Simulation summary

At the HSE06 level, neutral S(Te) (site 2 of 3) in Zn6SSe2Te3 in #8 (periodic cell with 24 atoms) shows a theoretical widest band gap in the vicinity of the Fermi level of 1.468 eV and a theoretical occupied-unoccupied gap of 1.468 eV.
According to PBE0, neutral V(Al) (next to 1 N) in Al3NP2 in #186 (periodic cell with 48 atoms) has a theoretical widest band gap in the vicinity of the Fermi level of 0.368 eV and a theoretical occupied-unoccupied gap of 0.000 eV.
According to PBEsol, Cl(O) in Sr4IrO6 in #167 (8.33% Cl doping) has a theoretical widest band gap in the vicinity of the Fermi level of 1.818 eV and a theoretical occupied-unoccupied gap of 0.000 eV.
At the LDA level, Cs4Cu2SbBi in #38 shows a theoretical widest band gap in the vicinity of the Fermi level of 0.860 eV and a theoretical occupied-unoccupied gap of 0.860 eV.
At the PBE0-1/3+SOC level, AuAsTe in #29 shows a theoretical widest band gap in the vicinity of the Fermi level of 1.311 eV and a theoretical occupied-unoccupied gap of 1.311 eV.
At the r2SCAN level, neutral O(i) in NaSeAsS in #9 (periodic cell with 32 atoms) shows a theoretical widest band gap in the vicinity of the Fermi level of 1.023 eV and a theoretical occupied-unoccupied gap of 1.023 eV.
At the r2SCAN+rVV10 level, neutral N(i) in CsCdN3O6 in #146 (periodic cell with 33 atoms) shows a theoretical widest band gap in the vicinity of the Fermi level of 2.049 eV and a theoretical occupied-unoccupied gap of 0.471 eV.
According to HSE06, a neutral N interstitial in Zr2N2O in I4/mmm (25-atom cell) has a theoretical widest band gap in the vicinity of the Fermi level of 2.225 eV, a theoretical occupied-unoccupied gap of 2.225 eV, a net spin magnetic moment per cell of 1 Bohr magnetons and a largest local magnetic moment (spin contribution) of 0.436 Bohr magnetons.
At the HSE06 level, 1T-TiS2 in P-3m1 shows a theoretical widest band gap in the vicinity of the Fermi level of 0.606 eV and a theoretical occupied-unoccupied gap of 0.606 eV. Experiment gives it a band gap of 0.3 eV (give or take 0.1, an indirect gap, at an unstated temperature, by angle-resolved photoemission, on a nearly stoichiometric sample).
At the r2SCAN+rVV10 level, Cs(Rb) in Rb2PdH6 in #225 (on 1 of 8 sublattice sites) shows a theoretical widest band gap in the vicinity of the Fermi level of 3.632 eV and a theoretical occupied-unoccupied gap of 3.632 eV.
According to HSE06, Sb(Ti) in Ag3TiF7 in #160 (on 1 of 4 sublattice sites) has a theoretical widest band gap in the vicinity of the Fermi level of 2.480 eV and a theoretical occupied-unoccupied gap of 0.000 eV.
At the DSH level, neutral V(La) in LiLa2CuO2S2 in #115 (periodic cell with 32 atoms) (remark: doubtful) shows a theoretical widest band gap in the vicinity of the Fermi level of 1.339 eV.